Simulation summary

With GGA-PBEsol, we obtain for MoTi₂N₃ (I4/mmm) (with the lattice vectors of ZrTi₂N₃) a density of states within about 0.2 eV of the Fermi energy of 0.562 states/eV per atom, a direction-averaged Drude plasma frequency of 6.605 eV, a Drude ħω_p (c-axis component) of 5.066 eV, an orientation-averaged ρλ product of 6.382 10⁻¹⁶ Ω m², an ab-plane ρ × λ of 5.373 10⁻¹⁶ Ω m² and a bulk resistivity × MFP, c direction of 10.21 10⁻¹⁶ Ω m². Calculations on ZrMoC₂ (P6̄m2) with r2SCAN meta-GGA yield a density of states within about 0.2 eV of the Fermi energy of 0.149 states/eV per atom, a direction-averaged Drude plasma frequency of 3.068 eV, an ab-plane unscreened plasma frequency of 2.606 eV, a Drude ħω_p (c-axis component) of 3.828 eV, an orientation-averaged ρλ product of 29.23 10⁻¹⁶ Ω m² and an ab-plane ρ × λ of 40.70 10⁻¹⁶ Ω m². With r2SCAN meta-GGA, we obtain for Be (P6₃/mmc) (under an applied pressure of 10 GPa) a density of states within about 0.2 eV of the Fermi energy of 0.053 states/eV per atom, a direction-averaged Drude plasma frequency of 6.033 eV, an ab-plane unscreened plasma frequency of 6.485 eV, a Drude ħω_p (c-axis component) of 5.009 eV, an orientation-averaged ρλ product of 18.54 10⁻¹⁶ Ω m² and an ab-plane ρ × λ of 16.41 10⁻¹⁶ Ω m². Calculations on MgSb₂ (I4/mcm) with DFT-LDA yield a density of states within about 0.2 eV of the Fermi energy of 0.443 states/eV per atom. Calculations on LuCd (Pm-3m) (on the lattice of LuZn) with optB88-vdW yield a density of states within about 0.2 eV of the Fermi energy of 0.952 states/eV per atom and an average Fermi velocity of 3.519 10⁵ m/s. With DFT-LDA, we obtain for WMo₂ (P3̄m1) a density of states within about 0.2 eV of the Fermi energy of 0.558 states/eV per atom and an average Fermi velocity of 7.753 10⁵ m/s. With r2SCAN meta-GGA, we obtain for rock-salt TiN (Fm-3m) a density of states within about 0.2 eV of the Fermi energy of 0.409 states/eV per atom, an average Fermi velocity of 7.300 10⁵ m/s, a shear modulus (VRH average) of 200.2 GPa, a Hill Young's modulus EH of 490.3 GPa, a C11 of 613.9 GPa and a C12 of 137.6 GPa. When it is measured, the shear modulus is 192 GPa (cubic), the Young's modulus is 345 GPa, the C11 is 625 GPa (cubic) and the C12 is 165 GPa (cubic). Calculations on B2 AuZn (Pm3̄m) with GGA-PBEsol yield a density of states within about 0.2 eV of the Fermi energy of 0.221 states/eV per atom. Calculations on LuAuGe (P63mc) (at 12 GPa) with GGA-PBEsol yield a density of states within about 0.2 eV of the Fermi energy of 0.151 states/eV per atom, a direction-averaged Drude plasma frequency of 2.028 eV, an ab-plane unscreened plasma frequency of 2.228 eV, a Drude ħω_p (c-axis component) of 1.551 eV, an orientation-averaged ρλ product of 61.95 10⁻¹⁶ Ω m² and an ab-plane ρ × λ of 55.64 10⁻¹⁶ Ω m². Calculations on PtCu₃ (Pm3̄m) with GGA-PBEsol yield a density of states within about 0.2 eV of the Fermi energy of 0.461 states/eV per atom, an average Fermi velocity of 5.043 10⁵ m/s, a direction-averaged Drude plasma frequency of 6.609 eV and an orientation-averaged ρλ product of 8.619 10⁻¹⁶ Ω m². Calculations on hexagonal close-packed Ag (under an applied pressure of 3 GPa) with DFT-LDA yield a density of states within about 0.2 eV of the Fermi energy of 0.267 states/eV per atom, an average Fermi velocity of 13.69 10⁵ m/s, a direction-averaged Drude plasma frequency of 9.399 eV, an ab-plane unscreened plasma frequency of 9.396 eV, a Drude ħω_p (c-axis component) of 9.407 eV and an orientation-averaged ρλ product of 7.878 10⁻¹⁶ Ω m². Measurements on Ag (Fm-3m) at ambient pressure find a plasma energy of 9.01 eV (Drude fit by eye to infrared optical constants), a plasma energy of 9 eV (approximate, Drude plasma energy) and a plasma energy of 9.17 eV (Drude fit to measured dielectric function). With GGA-PBE, we obtain for hcp Na a density of states within about 0.2 eV of the Fermi energy of 0.465 states/eV per atom, an average Fermi velocity of 10.55 10⁵ m/s, a direction-averaged Drude plasma frequency of 6.160 eV, an ab-plane unscreened plasma frequency of 6.136 eV, a Drude ħω_p (c-axis component) of 6.206 eV and an orientation-averaged ρλ product of 14.06 10⁻¹⁶ Ω m². Experimentally, Na (Im-3m) has a plasma energy of 5.7 eV (by fitting optical data). With GGA-PBEsol, we obtain for AlB2-type ZrB₂ (P6/mmm) a density of states within about 0.2 eV of the Fermi energy of 0.102 states/eV per atom, a direction-averaged Drude plasma frequency of 4.429 eV, an ab-plane unscreened plasma frequency of 4.503 eV, a Drude ħω_p (c-axis component) of 4.277 eV, an orientation-averaged ρλ product of 22.96 10⁻¹⁶ Ω m² and an ab-plane ρ × λ of 22.12 10⁻¹⁶ Ω m². Calculations on Ni₂B (I4/mcm) with GGA-PBEsol yield a density of states within about 0.2 eV of the Fermi energy of 0.604 states/eV per atom, a direction-averaged Drude plasma frequency of 4.939 eV, an ab-plane unscreened plasma frequency of 4.568 eV, a Drude ħω_p (c-axis component) of 5.608 eV, an orientation-averaged ρλ product of 7.821 10⁻¹⁶ Ω m² and an ab-plane ρ × λ of 9.338 10⁻¹⁶ Ω m². With GGA-PBEsol, we obtain for B2 AlPt (Pm3̄m) a density of states within about 0.2 eV of the Fermi energy of 0.331 states/eV per atom, a direction-averaged Drude plasma frequency of 8.030 eV and an orientation-averaged ρλ product of 8.017 10⁻¹⁶ Ω m². With WC, we obtain for NiAs-type TiS a density of states within about 0.2 eV of the Fermi energy of 0.594 states/eV per atom and an average Fermi velocity of 2.764 10⁵ m/s.